Q: What does BEEF-vdW give for tetragonal CoFe$_2$Ge (P4/mmm, No. 123) (under biaxial strain of +1% in the (100) plane, other dimensions fixed)?
A: The net magnetic moment μ is 1.35 μB/atom.
Experimentally, unstrained CoFe2Ge (F-43m) has a saturation moment per atom of 1.25 μB (polycrystal, 5 K, SQUID magnetometry at 5 T).

Task: estimate the DFT (PBEsol) result for tetragonal HfZnN$_2$ (I4$_1$/amd, No. 141).
Answer: calculated E$_g$^dir 1.688 eV

Task: estimate the DD-PBE0 result for trigonal PtHf$_2$S$_4$Se$_2$ (P3m1, No. 156).
Answer: calculated E$_{gap}$ 1.03 eV

Q: What does r2SCAN meta-GGA give for orthorhombic MoTa$_2$ZrB$_4$ (Pmm2, No. 25)?
A: The volume is 11.5 Å^3/atom.